At the r2SCAN level, Ba2SrO3 (P-3m1) shows a volume of 19.9 Å³/atom. According to r2SCAN+D4, La2SeSCl2 (Pmn2_1) has a volume of 24.5 Å³/atom. According to r2SCAN, Ta4CSb2P (P-3m1) has a volume of 17.3 Å³/atom. According to r2SCAN, Ti6PdCd (Pm-3) has a volume of 16.7 Å³/atom. According to PBEsol+D3, InGaAl2P4 (P-4m2) has a volume of 21.3 Å³/atom. According to r2SCAN, NbNiSi2 (P4/nmm) has a volume of 13.7 Å³/atom. According to PBEsol, rock-salt aluminum phosphide (Fm-3m) has a volume of 15.9 Å³/atom. At the HSE06 level, Na2CdGeTe2Se2 (C2) shows a volume of 28.9 Å³/atom. According to PBEsol, V3B4 (Immm) (-2% uniaxial strain along [100]) has a volume of 8.2 Å³/atom. Experiment gives unstrained V3B4 (Immm) a volume of 8.62 Å³/atom (295 K, diffraction). At the HSE06 level, beta-strontium bromide (Fm-3m) shows a volume of 34.0 Å³/atom. Experiment gives SrBr2 (P4/n) a volume of 32.08 Å³/atom (diffraction). According to r2SCAN, MgIn2 (Cmmm) has a volume of 24.2 Å³/atom. According to r2SCAN, InGa6P7 (R3m) (at 4 GPa) has a volume of 20.1 Å³/atom. According to r2SCAN, D022 VPd3 (I4/mmm) (under biaxial strain of +2% in the (001) plane) has a volume of 14.7 Å³/atom. When unstrained VPd3 (I4/mmm) is measured, the volume is 14.34 Å³/atom (diffraction). According to r2SCAN, Ba2HgO2Br2 (C2/m) (under uniaxial strain of +1.2% in the [001] direction) has a volume of 26.8 Å³/atom. At the LDA level, Rb2Zn2OSeS (Cm) shows a volume of 21.6 Å³/atom. According to N12, AuInSn2 (P4/mmm) has a volume of 23.6 Å³/atom. According to HSE06, TaW2MoP4 (Amm2) has a volume of 14.5 Å³/atom. At the MACE-MPA-0 (machine-learned potential) level, Au2ZnSiSe2S2 (C2) (remark: doubtful: it relaxed to a cell whose proportions differ from the given one's by over 8%) shows a volume of 23.5 Å³/atom. According to r2SCAN+rVV10, Ni2In2Sb (P-3m1) has a volume of 17.8 Å³/atom. According to r2SCAN+rVV10, KRbSnCl6 (P3m1) has a volume of 27.3 Å³/atom. According to HSE06+D3, InGa3Te3Se (P3m1) (under biaxial strain of -0.75% in the (0001) plane) has a volume of 30.4 Å³/atom. At the PBEsol level, BaLa2Au (P4mm) shows a volume of 33.6 Å³/atom. At the r2SCAN level, lanthanum arsenate (LaAsO4) (I4_1/amd) shows a volume of 15.0 Å³/atom. At the HSE06 level, ScAlIn (F-43m) shows a volume of 22.9 Å³/atom. At the r2SCAN level, RbAu3S2 (P-3m1) shows a volume of 28.2 Å³/atom. According to MACE-MPA-0 (machine-learned potential), SiO2 (C2221) has a volume of 15.8 Å³/atom. Experimentally, it has a volume of 15.08 Å³/atom (diffraction). At the HSE06+D3(BJ) level, fluorine (F) (I4/m) shows a volume of 20.2 Å³/atom. At the SOGGA level, RuWO4 (I4_1md) shows a volume of 10.8 Å³/atom. At the MACE-MPA-0 (machine-learned potential) level, RuCuZnSn (F-43m) shows a volume of 15.1 Å³/atom. At the CAM-B3LYP level, silver zinc tin sulfide (Ag2ZnSnS4) (I-42m) (under biaxial strain of +0.5% in the (001) plane) shows a volume of 23.7 Å³/atom. At the r2SCAN level, GaAlAsBi (P3m1) shows a volume of 27.3 Å³/atom. According to PBEsol, CsMgAuS2 (Cmme) has a volume of 26.2 Å³/atom.